DFT results

r2SCAN meta-GGA predicts that monoclinic ordered In0.25Ga0.5Al0.25As (Cm, no. 8) has a V/N of 24.2 A^3/atom.
DFT (PBE) gives CaSnO3 (R-3) a V/N of 13.9 A^3/atom. As measured, CaSnO3 (R-3) has a volume of 13.29 Å³/atom (diffraction).
PET-OMAD-S (machine-learned potential) gives cubic GaAs a V/N of 22.7 A^3/atom. In the lab, GaAs (F-43m) shows a volume of 22.59 Å³/atom (diffraction).
DFT-LDA predicts that AlMoB MAB phase (Cmcm, no. 63) has a V/N of 11.2 A^3/atom. In the lab, AlMoB (Cmcm) shows a volume of 11.61 Å³/atom (diffraction).
PBE+D3 gives zincblende CdTe (F-43m, no. 216) a V/N of 35.3 A^3/atom. When CdTe (F-43m) is measured, the volume is 34.01 Å³/atom (diffraction).
BLYP predicts that monoclinic ordered PbBiFeZr0.5Ti0.5O6 (C2, no. 5) (remark: not the ground state) has a V/N of 15.4 A^3/atom.
DFT (PBE) gives monoclinic ordered Ge0.5Si0.5O2 (P2/c, no. 13) a V/N of 8.7 A^3/atom.
PET-OMat-S (machine-learned potential) gives cubic CdH2 (Fm-3m, no. 225) a V/N of 11.0 A^3/atom.
DFT-LDA predicts that ZrSn2GeO8 (I-4) has a V/N of 10.6 A^3/atom.
DFT (PBEsol) gives rhombohedral ordered InAl0.5Ga0.5S3 (R3, no. 146) a V/N of 19.7 A^3/atom.
DFT (PBEsol) gives MgAgAs-type PbAuY a V/N of 25.4 A^3/atom. Experimentally, PbAuY (F-43m) has a volume of 25.39 Å³/atom (diffraction).
MACE-MPA-0 (machine-learned potential) gives cubic PdFeMnSi (F-43m, no. 216) a V/N of 12.7 A^3/atom.
MACE-MPA-0 (machine-learned potential) predicts that rhombohedral Ag3CuO2 (R-3m, no. 166) has a V/N of 17.2 A^3/atom.
DFT (PBEsol) gives rhombohedral AlFe (R-3m, no. 166) a V/N of 11.5 A^3/atom. In the lab, AlFe (Pm-3m) shows a volume of 12.32 Å³/atom (diffraction).
MACE-MPA-0 (machine-learned potential) predicts that orthorhombic perovskite ZrBaS3 has a V/N of 25.4 A^3/atom.
rigid-ion Morse (force field) gives tetragonal ordered SrZr0.5Ti0.5O3 (I4/m, no. 87) a V/N of 13.1 A^3/atom.